Computed values

As measured, La2O3 (Ia-3) has a volume of 18.62 Å³/atom (diffraction).
Q: What does HSE06 give for La2O3 (space group Pnma, no. 62)?
A: The volume is 15.8 A^3/atom.

Task: estimate the GFN1-xTB (tight binding) result for Al5InAs4P2 (space group P3m1, no. 156) (P = 4 GPa).
Answer: volume 21.1 A^3/atom

Q: What does r2SCAN give for Zn2Au4MnMg (space group P4/mmm, no. 123)?
A: The volume is 16.2 A^3/atom.

Q: What does LDA give for SnTiO4 (space group I-4m2, no. 119)?
A: The volume is 12.6 A^3/atom.

Experimentally, unstrained Mo2B (I4/mcm) has a volume of 12.15 Å³/atom (diffraction).
Task: estimate the r2SCAN result for CuAl2-type Mo2B ((100) in-plane biaxial strain of -3%).
Answer: volume 11.8 A^3/atom

Q: What does PET-OMAD-S (machine-learned potential) give for Rb4O8ICl3 (space group Imm2, no. 44) (-1% strain applied along the [010] axis)?
A: The volume is 20.2 A^3/atom.

Task: estimate the HSE06+D3 result for C6H5FN2 (space group P-1).
Answer: volume 10.4 A^3/atom

Q: What does HSE06 give for Ta4Nb5 (space group P-3m1)?
A: The volume is 17.9 A^3/atom.

Q: What does r2SCAN give for Al8Au2PdZnY4 (space group Cm, no. 8) (-1.5% strain applied along the [001] axis)?
A: The volume is 18.9 A^3/atom.

As measured, unstrained C6Cl2N2S4 (P21/c) has a volume of 16.90 Å³/atom (293 K, diffraction).
Q: What does HSE06+D3 give for C6Cl2N2S4 (space group P2_1/c, no. 14) ((001) in-plane biaxial strain of +2.4%)?
A: The volume is 18.5 A^3/atom.

Task: estimate the MS-B86bl result for WV (space group Cmmm, no. 65).
Answer: volume 14.6 A^3/atom

Q: What does PBEsol give for Al3NiPt2Zr2Hf (space group Imm2, no. 44)?
A: The volume is 16.7 A^3/atom.

Q: What does r2SCAN give for YLa7O12 (space group Pm, no. 6) ((001) in-plane biaxial strain of +1.6%)?
A: The volume is 15.8 A^3/atom.

Task: estimate the vdW-DF-cx result for NbSr3N3 (space group Cmcm, no. 63).
Answer: volume 19.8 A^3/atom

Q: What does PBEsol give for Ba4Sr3MgGe4 (space group Pm)?
A: The volume is 33.1 A^3/atom.

Q: What does PBEsol give for NiPt2Co3Pd2 (space group I-4m2, no. 119) ((100) in-plane biaxial strain of -1.5%)?
A: The volume is 12.6 A^3/atom.